Simulation summary

Compound & Space group & System & Functional & Volume [Å³ per atom] & experimental value \\
\hline
Mn12SmC6 & R-3m, No. 166 & - & PBE & 9.9 & - \\
Ga2In3YN6 & Amm2 & - & PET-OMAD-S (machine-learned potential) & 12.0 & - \\
mercury(II) telluride & P63mc, No. 186 & - & Stillinger-Weber (force field) & 33.7 & HgTe (F-43m): volume = 33.70 Å³/atom (diffraction) \\
AlGa3O6 & Cm & +1% biaxial strain in the (010) plane & GFN1-xTB (tight binding) & 11.2 & - \\